Simulation summary

tetragonal Ga1 Pt9 Sc2 [P4/mmm, no. 123]
functional: DFT (PBEsol)
lowest optical phonon frequency at Γ (imaginary shown as negative): 60.85 1/cm

In6GaBi [P4/mmm], +3% biaxial strain in the (100) plane
functional: BLYP
average volume per atom: 32 Å^3/atom

orthorhombic Al1 Lu3 O6 [Cmc21, no. 36]
functional: rSCAN
remark: doubtful: it includes the strain energy of another functional's geometry
E_form: -3.8 eV/atom

Au2AgZn [P4/mmm]
functional: SevenNet-l3i5 (machine-learned potential)
lowest optical phonon frequency at Γ (imaginary shown as negative): 44.37 1/cm

monoclinic As4 Fe2 Mo1 Ti1 [Pm, no. 6]
functional: DFT (PBEsol)
E_form: -0.4 eV/atom

monoclinic C8H18N2O4 [C2/m, no. 12], at 1.5 GPa
functional: HSE06+D3(BJ)
calculated bandgap: 6.8 eV

monoclinic Ag2 Cs3 K1 Sb2 [Pm, no. 6]
functional: r2SCAN meta-GGA
hole conductivity effective mass (directional harmonic mean): 1.829 m_e
polycrystalline shear modulus in the Voigt-Reuss-Hill approximation: 6.20 GPa
VRH-averaged elastic modulus E: 16.47 GPa
Poisson's ratio (Voigt–Reuss–Hill average): 0.328
longitudinal acoustic velocity (polycrystalline average): 2.299 km/s

rhombohedral Ni2 Np1 [R-3m, no. 166], +0.5% uniaxial strain along [0001]
functional: r2SCAN meta-GGA
mean density of states in a window of roughly ±0.4 eV centred on EF: 1.143 states/eV per atom
strain energy per atom: 0.204 meV/atom
σ (uniaxial, tension positive): 0.913 GPa

triclinic C12H10I2ZnN2O4 [P-1, no. 2]
functional: rVV10
remark: doubtful: the cell isn't fully relaxed
E_form: -0.4 eV/atom

LaRh2O6 [P-31m], -1.2% biaxial strain in the (10-10) plane
functional: r2SCAN meta-GGA
unit-cell parameter c: 5.076 Å
D_calc: 6.168 g/cc
mean nearest-neighbor separation: 2.010 Å
shortest La–neighbor distance in the first coordination shell: 2.407 Å
distance from lanthanum to the furthest atom in its first coordination sphere: 2.424 Å
(10-10) out-of-plane strain: 1.318 %

L12 FePd3 [Pm-3m, no. 221], at 7.5 GPa
functional: WC
mean density of states in a window of roughly ±0.2 eV centred on EF: 0.723 states/eV per atom
spin polarization P close to the Fermi level: -44.24 %
maximum local spin moment: 3.344 Bohr magnetons
measured: FePd3 (Cu3Au (L1_2) type, ordered, Pm-3m) at ambient pressure: ordered moment = 3 μB (for Fe, extrapolated to 0 K, neutron diffraction and magnetization)

Na2ZnSnS4 [I-42m]
functional: r2SCANh
reflectance R at λ = 589 nm: 14.00 %
refractive index at a wavelength of 589 nm: 2.196
Im(ñ) at 589 nm: 0.000
refractive index at a wavelength of 193 nm: 2.439
Im(ñ) at 193 nm: 1.286

pyrochlore yttrium ruthenate, -0.5% uniaxial strain along [001]
functional: DFT (PBEsol)
magnetic moment: 0.1 μB per atom

monoclinic As1 Na2 O4 Y1 [P2/m, no. 10]
functional: MACE-MPA-0 (machine-learned potential)
average volume per atom: 14 Å^3/atom

tetragonal Al1 In1 Ir2 Mg2 Ti2 [P-4m2, no. 115], +1% biaxial strain in the (001) plane
functional: r2SCAN meta-GGA
hole conductivity effective mass (directional harmonic mean): 0.662 m_e
median ħω of optical transitions: 2.670 eV
strain energy per atom: 1.297 meV/atom
direction-averaged in-plane stress σip (positive for tension): 1.395 GPa

trigonal Co1 Pt2 Si3 Ti3 [P3m1, no. 156]
functional: MACE-MPA-0 (machine-learned potential)
C44: 14.77 GPa
Poisson's ratio (Voigt–Reuss–Hill average): 0.413
longitudinal acoustic velocity (polycrystalline average): 4.649 km/s
transverse sound velocity vt of the polycrystalline aggregate: 1.787 km/s
Debye temperature (elastic): 237.2 K

FeAlSn [I4mm], +2.25% biaxial strain in the (001) plane
functional: PBEsol+SOC
mean density of states in a window of roughly ±0.2 eV centred on EF: 0.209 states/eV per atom
maximum local spin moment: 1.195 Bohr magnetons
maximum absolute m_orb over all atomic sites: 0.045 Bohr magnetons

tetragonal Au1 Cu1 Sb2 Sr4 [P4/mmm, no. 123]
functional: PBEsol+D3(BJ)
average volume per atom: 28 Å^3/atom

triclinic Hf5 Se8 Zr1 [P1, no. 1], -1% uniaxial strain along [001]
functional: DFT (PBEsol)
mean density of states in a window of roughly ±0.4 eV centred on EF: 0.470 states/eV per atom
strain energy per atom: 0.679 meV/atom
σ (uniaxial, tension positive): -1.104 GPa

monoclinic copper germanium sulfide [Cm, no. 8]
functional: r2SCAN meta-GGA
E_form: -0.3 eV/atom
measured: Cu2GeS3 (Cc): formation enthalpy = -213.7 kJ/mol (298 K, EMF with Cu4RbCl3I2 solid electrolyte)

La6GdSe8 [Fm-3m], -2.4% biaxial strain in the (001) plane
functional: PET-OMat-S (machine-learned potential)
average volume per atom: 29 Å^3/atom

Co2AlSi [Fm-3m], no spin
functional: HSE06 hybrid DFT
calculated bandgap: 0.0 eV

Nb2WRe5 [Imm2]
functional: DFT (PBEsol)
calculated bandgap: 0.0 eV

tetragonal O6 Pb1 Sn2 Sr1 [I-42m, no. 121], +1.5% biaxial strain in the (100) plane
functional: HSE06 hybrid DFT
calculated direct band gap: 3.427 eV
median ħω of optical transitions: 8.932 eV
strain energy per atom: 5.244 meV/atom
direction-averaged in-plane stress σip (positive for tension): 4.319 GPa